Benchmark for KNbO3 (Amm2)

### Bulk modulus
| source | value | notes |
|---|---|---|
| PBE | 100.9 GPa | calculated |
| r2SCAN+rVV10 | 141 GPa | calculated |
| expt. | 142 GPa | high-pressure X-ray diffraction |

### Static dielectric constant
| source | value | notes |
|---|---|---|
| PBE | 332.8 | calculated |
| expt. | 700 | 293 K, approximate value |